formula, space group, lab value, method, remark, volume [Å³/atom]
HfZrO4, P21, -, MACE-MPA-0 (machine-learned potential), -, 12.0
La2Y2ScAl3O12, P-4, -, DFT-PBEsol, -, 10.9
tetragonal SrTiO₃, "I4/mcm, #140", volume = 11.84 Å³/atom (diffraction), AM05, -, 11.9
GeSi₂O₆, "C222, #21", -, DFT-PBEsol, -, 14.9
PbSi₃Ge₄, "P-43m, #215", -, AM05, -, 23.9
Hf₃ZrGe₂Si₆, "C2, #5", -, PET-OMat-S (machine-learned potential), -, 16.8
zinc-blende GaP, F-43m, volume = 20.24 Å³/atom (diffraction), DFT-PBEsol, -, 20.1
H4NF, P63mc, volume = 10.17 Å³/atom (diffraction), DFT-r2SCAN, -, 10.1
TiVO4, Pmn21, -, MACE-MPA-0 (machine-learned potential), -, 10.6
matlockite-type BaFCl, "P4/nmm, #129", volume = 23.56 Å³/atom (diffraction), PBE+D3, -, 23.7
MoSSe, "P6₃mc, #186", -, PET-OMAD-S+D3(BJ) (machine-learned potential), -, 17.4
3C-GeC, -, -, DFT-PBE, -, 12.2
MgCd2Zn3O6, R3, -, r2SCAN+rVV10, -, 13.0
Al₂GaAs₃, "Imm2, #44", -, DFT-r2SCAN, -, 22.8
CdZnPbO₄, "Pmma, #51", -, DFT-PBE, -, 14.1
Zn₂SnSiO₆, "R3, #146", -, MACE-MPA-0+D3(BJ) (machine-learned potential), -, 10.0
BaSrCuWO6, I-4, -, vdW-DF-cx, doubtful: it relaxed to a cell whose proportions differ from the given one's by over 8%, 12.9
In₃NP₂, "P3m1, #156", -, DFT-PBEsol, -, 21.9
zinc-blende CdSe, "F-43m, #216", CdSe (P63mc): volume = 28.05 Å³/atom (diffraction), DFT-r2SCAN, -, 28.9
HfTi₂N₃, "P-3m1, #164", -, SevenNet-l3i5 (machine-learned potential), -, 10.3
MgZnSi2O6, Cm, -, rigid-ion Morse (force field), -, 10.0
Mg₃Al₂N₄, "C2/c, #15", -, PET-OMAD-S+D3(BJ) (machine-learned potential), -, 10.5
Ge₂Sb₂S₂Te₃, "Cm, #8", -, PET-MAD-S 1.6 (machine-learned potential), -, 30.1
GeSiSO₃, "P1, #1", -, DFT-PBEsol, -, 17.1
HfPI, "P3m1, #156", -, DFT (LDA), -, 25.2
GeTiO₄, "Pmmm, #47", -, DFT-PBEsol, -, 9.9
beta-Nb₂N, -, -, DFT-PBE, -, 13.8
PtS2, P-3m1, volume = 18.26 Å³/atom (diffraction), optB88-vdW, doubtful: it relaxed to a cell whose proportions differ from the given one's by over 8%, 18.8
HfSi₂N₄, "P2₁/m, #11", -, GFN1-xTB (tight binding), -, 12.8
CdMg3O4, Pm, -, MACE-MPA-0 (machine-learned potential), -, 13.2
α-cristobalite SiO₂, "P4₃2₁2, #96", "volume = 14.40 Å³/atom (338 K, diffraction)", Vashishta (force field), -, 13.5
Sr₂TiSnO₆, "P4/mmm, #123", -, DFT-PBEsol, -, 12.6